Computed values

skutterudite Ru4CeP12 by HSEsol -> computed Eg^dir 0.42 eV; vs expt.: band gap = 0.09 eV (filled skutterudite, resistivity)
cryolite (sodium hexafluoroaluminate) by MACE-MPA-0 (a learned potential that was trained on PBE), at its own relaxed structure and not DFT's -> volume 12.3 Å³ per atom; vs expt.: volume = 11.79 Å³/atom (295 K, diffraction)
cubanite (CuFe2S3) (Pnma) by optB88-vdW (remark: in its own antiferromagnetic order) -> total magnetic moment per atom 0.00 Bohr magnetons per atom
L21 GaMnRu2 by r2SCAN+D3 (remark: in its own antiferromagnetic order) -> total magnetic moment per atom 0.00 Bohr magnetons per atom
baddeleyite (zirconia) by vdW-DF2 -> isotropic shear modulus 80.4 GPa, polycrystalline Young's modulus E 210 GPa, isotropic Poisson ratio ν 0.305, elastic stiffness coefficient c11 306 GPa, elastic stiffness coefficient c12 142 GPa, elastic stiffness coefficient c13 96.2 GPa; vs expt.: shear modulus = 97 GPa (baddeleyite), Young's modulus = 241 GPa (monoclinic), Poisson's ratio = 0.3 (monoclinic, ceramic)
chalcopyrite zinc germanium phosphide by revPBE -> ε∞ 12.1; vs expt.: electronic permittivity = 10.07 (chalcopyrite)
CdFe2O4 spinel ferrite by HSEsol -> computed Eg^dir 3.36 eV; vs expt.: CdFe2O4 (alloy, Fd-3m): smallest direct gap = 2.1 eV (film, 130 nm, optical absorption)
rhombohedral scandium chromium oxide (Sc3CrO6) (R-3) by HSE06 (remark: the highest of several in any direction) -> long-wavelength LO phonon frequency ωLO 750 cm^-1